AlB5N6 [P-62m] (at 1.5 GPa) was studied in PBE+D3(BJ), where its volume equals 9.1 Å³ per atom.
zhangpeishanite (BaFCl) (at 3 GPa) was studied in DFT-PBE, where its mean electron mass equals 0.56 electron masses.
Within DFT-PBEsol, Pb2GeSi5 [Cm, no. 8] (remark: doubtful) is found to have a density of states within about 0.2 eV of the Fermi level of 0.102 states/eV per atom.
Within DFT-PBE, Sc2AlGaN4 [P3m1, no. 156] (remark: doubtful: it includes the strain energy of another functional's geometry) is found to have an energy of formation of -1.39 eV per atom.
WTiO4 [Pmn21, no. 31] was studied in PET-OMAD-S (machine-learned potential), where its volume equals 10.7 Å³ per atom.
WNb [Pm-3m, no. 221] (at 16 GPa) was studied in DFT-PBEsol (remark: without LO-TO splitting), where its top optical phonon equals 261 cm⁻¹.
SnPtSSe3 [P3m1, no. 156] was studied in DFT (r2SCAN), where its density of states within about 0.2 eV of the Fermi level equals 0.083 states/eV per atom.
Within PET-OMat-S (machine-learned potential), FeCoNi [I4mm, no. 107] is found to have a volume of 11.1 Å³ per atom.
SrPbTi2O6 [P4/mmm] was studied in DFT (r2SCAN), where its volume equals 12.1 Å³ per atom.
Within HSE06@PBE, stannite silver zinc tin sulfide (-1.5% biaxial strain in the (110) plane) is found to have a calculated smallest direct gap of 1.181 eV.
Within WC, YNiAl [P-62m, no. 189] is found to have a density of states within about 0.2 eV of the Fermi level of 0.755 states/eV per atom.
CoPt [Pm-3m, no. 221] (on the lattice of CoTi) was studied in DFT-PBE, where its density of states within about 0.2 eV of the Fermi level equals 1.607 states/eV per atom, its mean Fermi velocity equals 2.462 10⁵ m/s, its spin polarisation near the Fermi level equals -84.53 % and its largest spin moment on one atom equals 1.920 μB. In experiments on CoPt (P4/mmm), the ordered moment is 1.7 μB (for Co, on a powder).
HfMoN2 [P-3m1, no. 164] was studied in PET-OMAD-S (machine-learned potential), where its volume equals 10.7 Å³ per atom.
YLaTa2O8 [C2] was studied in DFT-PBE, where its mean distance from the La site to its 8 nearest neighbours equals 2.491 Å.
lithium arsenide [P63/mmc, no. 194] was studied in PET-OMat-S (machine-learned potential), where its bulk modulus equals 35 GPa.
cuprous aluminate [P4mm, no. 99] (on the lattice of CuGaO2) was studied in PBE+D3(BJ), where its density of states within about 0.2 eV of the Fermi level equals 0.333 states/eV per atom and its mean Fermi velocity equals 4.920 10⁵ m/s.
Hf3ZrN4 [Imm2, no. 44] was studied in DFT (LDA), where its density of states within about 0.2 eV of the Fermi level equals 0.237 states/eV per atom.
cubic perovskite barium zirconate was studied in DFT-PBE, where its mean electron mass equals 0.50 electron masses.
Within DFT (r2SCAN), In3Al3N5P [P3m1, no. 156] (+2.4% biaxial strain in the (0001) plane) (remark: doubtful) is found to have an energy relative to the unstrained cell of 10.97 meV/atom.
Within DFT (r2SCAN), Si6Ge3CSn2 [Cm, no. 8] (-2.25% biaxial strain in the (001) plane, other dimensions held) is found to have a density of states within about 0.4 eV of the Fermi level of 0.100 states/eV per atom, an energy relative to the unstrained cell of 14.07 meV/atom and a mean in-plane stress, positive in tension of -4.828 GPa.
antifluorite Na2Se [Fm-3m] (+2% biaxial strain in the (110) plane, other dimensions held) was studied in DFT (LDA), where its energy relative to the unstrained cell equals 4.041 meV/atom and its mean in-plane stress, positive in tension equals 1.204 GPa.
FePt2 [I4/mmm, no. 139] was studied in DFT-PBE, where its density of states within about 0.2 eV of the Fermi level equals 0.707 states/eV per atom, its mean Fermi velocity equals 5.207 10⁵ m/s, its spin polarisation near the Fermi level equals -31.23 % and its largest spin moment on one atom equals 3.008 μB.
wurtzite AlSb [P63mc] (+2.4% biaxial strain in the (0001) plane) was studied in HSE06@PBE, where its calculated band gap equals 1.11 eV. As measured, unstrained AlSb (phase not stated) has a band gap of 1.6 eV (indirect, conduction minimum at X).
Y2Ti2O3S3 [P-4m2] was studied in DFT-PBEsol, where its net moment equals 0.08 μB per atom.
Within DFT (r2SCAN), LiNbSO [Pmm2, no. 25] is found to have a density of states within about 0.2 eV of the Fermi level of 0.292 states/eV per atom and a mean Fermi velocity of 3.022 10⁵ m/s.
Within PET-OMAD-S (machine-learned potential), GeSi2 [P3m1, no. 156] (-2.4% biaxial strain in the (11-20) plane) is found to have a lowest optical phonon at the zone centre (negative if imaginary) of 63.01 cm⁻¹.
Within DFT-PBEsol, Pb2Sn8Se5Te5 [Cm, no. 8] (-0.8% biaxial strain in the (001) plane) is found to have an energy relative to the unstrained cell of 0.938 meV/atom and a mean in-plane stress, positive in tension of -0.653 GPa.
Y4Bi3Sb [Pm-3m, no. 221] (+3% shear strain between [110] and [001]) was studied in DFT (r2SCAN) (remark: doubtful), where its energy relative to the unstrained cell equals 1.453 meV/atom.
YGa2AlN4 [P-42m, no. 111] was studied in DFT-PBEsol, where its mean electron mass equals 0.21 electron masses.
Within revPBE+D3(BJ), wurtzite AlAs [P63mc] (+2% biaxial strain in the (0001) plane) (remark: without LO-TO splitting) is found to have a top optical phonon of 367 cm⁻¹. When unstrained AlAs (zinc blende, F-43m) is measured, the highest zone-centre phonon is 363 cm⁻¹ (Raman).
alpha-boron suboxide (+0.8% uniaxial strain along [1-100]) was studied in DFT-PBEsol, where its mean transverse strain equals -0.124 %.
Within DFT-PBEsol, Pd3Bi2S2 [R-3m, no. 166] (+3.6% shear strain between [0001] and [1-100]) is found to have a density of states within about 0.2 eV of the Fermi level of 0.451 states/eV per atom, an energy relative to the unstrained cell of 2.840 meV/atom and a shear stress of 1.245 GPa.